First-principles data

Crystal & Space group & Case & Theory & Theoretical band gap [eV] & experiment \\
\hline
ordered Ba₀.₅Sr₀.₅SeO₃ & R3̄ & uniaxially strained by +1.5% along [11̄00] & r2SCANh & 5.48 & - \\
GeO₆Se₂ & P2₁/c & -1% equibiaxial strain in (100) & PBEsol0 & 6.55 & unstrained GeO6Se2 (P21/c): band gap 5.27 eV (powder, optical diffuse reflectance) \\